Computed values

SnGe2Si3N8 (C2/m), +3.6% strain applied along the [100] axis; GLLB-SC; theoretical VBM–CBM gap: 2.45 eV
vacancy-ordered double perovskite cesium hexachlorotellurate, (001) in-plane biaxial strain of +1%; PBEsol; CBM effective mass: 0.63 m_0
SnInAg5Sb (Pmm2), (001) in-plane biaxial strain of +3%; PBEsol (remark: doubtful); E(ε) − E(0): 5.941 meV per atom
magnesium manganite (MgMn2O4) (Fddd); PBE+U; maximum site-projected spin moment: 3.840 μ_B
Ga3InSe3S (P3m1), at a pressure of 1 GPa; PBE+D3(BJ); unit-cell parameter a: 3.763 Å; lattice constant c: 15.64 Å; theoretical density: 5.132 g/cc; avg. NN distance rNN: 2.479 Å; min. Ga–1NN distance: 2.390 Å; d_max from Ga to its first coordination shell: 2.603 Å
Pd4PtCo4Fe3 (Pmm2); PBEsol; net magnetization: 1.44 μB per atom
Al3P2As (Imm2), -1.5% strain applied along the [001] axis; GW (G₀W₀@PBE); theoretical minimum direct band gap: 2.313 eV
SbI3Cl8 (P-1), +0.5% strain applied along the [100] axis; PBE+D3(BJ); lowest q = 0 optical phonon frequency ν_opt (minus sign if imaginary): 37.28 cm-1
AgSb2AlS5 (P3m1); HSEsol; theoretical VBM–CBM gap: 0.00 eV
CrZr10Sb5 (I422); PBE; theoretical gap between occupied and unoccupied bands at the sampled k-points (may overestimate the band gap, reported as 0 below 0.1 eV): 0.00 eV
GaYP2 (P3m1); PBE0@PBE; theoretical minimum direct band gap: 2.424 eV
GaAlP2 (Cm), +2% biaxial strain in the (010) plane; MACE-MPA-0 (machine-learned potential); average volume per atom: 21.5 Å³/atom
CdFePBr, sheet; LDA (VWN) (remark: not the ground state); net magnetization: 0.73 μB per atom
GaInTe2 (P6_3mc); vdW-DF-cx; average volume per atom: 32.5 Å³/atom
Mo2Ta2SSe7 (P3m1); PBE (remark: doubtful: it includes the strain energy of another functional's geometry); ΔHf: -0.76 eV/atom
iron (Fe) (Im-3m); RPBE; average volume per atom: 11.8 Å³/atom [lab value: volume 11.78 Å³/atom (diffraction)]
Ba2SnTiO6 (P4/mmm), at 16 GPa; LDA (VWN); theoretical VBM–CBM gap: 1.92 eV
Hg5MgS3Se3 (P3m1); r²SCAN (remark: doubtful: it includes the strain energy of another functional's geometry); ΔHf: -0.44 eV/atom
Li2HfWO6 (C2), -0.8% uniaxial strain along [001]; CHGNet 0.3.0 (machine-learned potential); average volume per atom: 12.7 Å³/atom
rock-salt TmAs (Fm-3m); PBE; mean density of states in a window of roughly ±0.2 eV centred on EF: 5.963 states/eV per atom; Fermi-surface average of vF: 0.662 10⁵ m/s; near-EF spin polarization: -91.46 %; maximum site-projected spin moment: 1.511 μ_B
CuSbZr2O6 (P4/mmm); HSE03; theoretical VBM–CBM gap: 1.52 eV
AgLiO (R3m); PBE; theoretical density: 5.891 g/cc; avg. NN distance rNN: 2.109 Å; unit-cell parameter a: 3.227 Å; lattice constant c: 49.07 Å
Ru4CSi3 (R3); PBE; ΔHf: -0.21 eV/atom
ZnSnCd2O4 (Pmm2); PBE+D3(BJ); ΔHf: -1.14 eV/atom